Simulation summary

crystal & symmetry & system & theory & remark & result & experiment \\
\hline
In$_3$Al$_5$O$_{12}$(100) surface & #230 & top layer half a layer of InAl, then 2 O & r²SCAN & - & γ$_{avg}$ 1.64 J/m²; height of occupied surface states above the valence-band maximum (VBM) 1.39 eV; lowest empty surface level below the bottom of the conduction band 0.29 eV; mean tensile surface stress τ (in-plane average) 1.7 N/m & - \\
InGa2N3 & Cmc21 & (110) surface, ending in InGaN over N, from the bulk band edges & r²SCAN & - & ionization potential (IP) 5.58 eV & - \\
Sc2Co & I4/mcm & (101) surface, ending in half a plane of Co over Sc & r²SCAN & - & direction-averaged surface stress (tensile positive) 1.3 N/m & - \\
3C-silicon carbide & - & Pt$_\text{i}$ diffusion, 2+ charge state & HSE06 & r2SCAN's value in the smaller cell, where this and the later corrections are taken, differs from the larger cell's by 0.27 eV; this method missed its lab check & migration energy for three-dimensional diffusion 2.11 eV & - \\
Bi$_6$VO$_{12}$(01-12) surface & #148 & top layer Bi, then O & r²SCAN & - & outward relaxation of surface Bi atoms relative to the slab center -0.11 angstrom & - \\
Ti$_{0.875}$V$_{0.125}$O$_2$ & #61 & random mixed crystal & r²SCAN & - & E$_{mix}$ 5.3 meV per atom; alloy interaction parameter 0.146 eV per shared site; total spin moment per atom 0.04 μB per atom; density 4.16 g/cm^3; departure of the cell volume from Vegard's law (positive if larger) 0.1 % & - \\
CdGaAsS & #160 & F dopant on a S site, defect formation energy minimized over growth conditions & r2SCAN with HSE06 band edges & - & formation energy E$_f$ of the defect with charge +1 for a Fermi level at the top of the valence band -0.05 eV; formation energy E$_f$ of the defect with charge 0 for a Fermi level at the top of the valence band 1.31 eV; formation energy E$_f$ of the defect with charge -1 for a Fermi level at the top of the valence band 2.42 eV & - \\
P-phase copper(I) tetrathiomolybdate & - & S vacancy & DD-RSH-CAM & - & donor level (+/0) above E$_v$ 0.54 eV; donor level (+/0) below E$_c$ 1.72 eV & - \\
Eu$_2$PI & #166 & - & r2SCAN+rVV10 & - & volume per atom 31.0 Å3/atom & volume = 32.98 Å³/atom (diffraction) \\
gallium nitride & - & pair made of an As dopant on a N site and a P dopant on a N site & HSE06 & shallow levels aren't counted & highest charge state in which the defect is stable 2 e; most negative thermodynamically stable charge state 0 e & - \\
BaPt$_2$P$_3$ & #14 & Si dopant on a P site, Wyck. 4e, frac. coords 0.28 0.62 0.58, defect's lowest-energy growth limit & r2SCAN with HSE06 band edges & further charges may be stable & formation energy with the Fermi level at midgap 0.65 eV & - \\
Li$_2$MgBr$_4$ & #65 & Sc dopant on a Mg site & HSE06 & - & donor level (+/0) above E$_v$ 3.98 eV; donor level (+/0) below E$_c$ 1.82 eV; transition level (0/2-) above E$_v$ 5.76 eV; transition level (0/2-) below E$_c$ 0.04 eV & - \\